Calculated properties

At the PET-OMat-S (machine-learned potential) level, V2ZrC [Cmcm, #63] shows an atomic volume of 12.9 Å³/atom.
At the HSE06 level, AlGa3InN5 [R3m, #160] (-0.8% biaxial strain in the (0001) plane) shows an atomic volume of 11.8 Å³/atom.
At the PET-MAD-S 1.6+D3(BJ) (machine-learned potential) level, TiS3 [Cmcm] (+0.75% biaxial strain in the (010) plane) shows an atomic volume of 18.8 Å³/atom. When unstrained TiS3 (P21/m) is measured, the volume is 18.12 Å³/atom (293 K, diffraction).
According to HSE06, Sn2In4SeS [I-4, #82] has an atomic volume of 31.9 Å³/atom.
According to PBEsol, CuPdScGe2 [I-4m2, #119] (-1.2% biaxial strain in the (001) plane) has an atomic volume of 15.9 Å³/atom.
At the vdW-DF3-opt1 level, germanium(IV) fluoride [I-43m, #217] (at 3 GPa) shows an atomic volume of 13.1 Å³/atom. Experimentally, GeF4 (I-43m) at ambient pressure has a volume of 16.50 Å³/atom (diffraction).
At the PET-OMAD-S (machine-learned potential) level, BaBeSi [Pnma] shows an atomic volume of 24.6 Å³/atom.
At the r2SCAN level, Pt2Ir3Gd [P6/mmm, #191] shows an atomic volume of 17.6 Å³/atom.